Calculations on LaScO$_3$ (space group #74) with DD-RSH-CAM yield a calculated smallest direct gap of 6.713 eV. Experiment gives LaScO3 (Pnma) a band gap of 6.0 eV (onset of optical conductivity).
With PET-OMat-S (machine-learned potential), we obtain for AlN (space group #160) (uniaxially strained by -0.8% along [0001]) a mean lattice thermal conductivity at 300 K of 201.4 W/(m K), a lattice thermal conductivity across the c axis at 300 K of 223.4 W/(m K) and a mean lattice thermal conductivity at 300 K with a single isotope of each element of 201.6 W/(m K). Measurements on unstrained AlN (phase not stated) find a thermal conductivity of 181 W/(m K) (ceramic, sintered with 8% YF3, yttrium aluminate second phase). Measurements on unstrained AlN (wurtzite, P63mc) find a thermal conductivity of 2.85 W/(cm K) (300 K, highest measured value).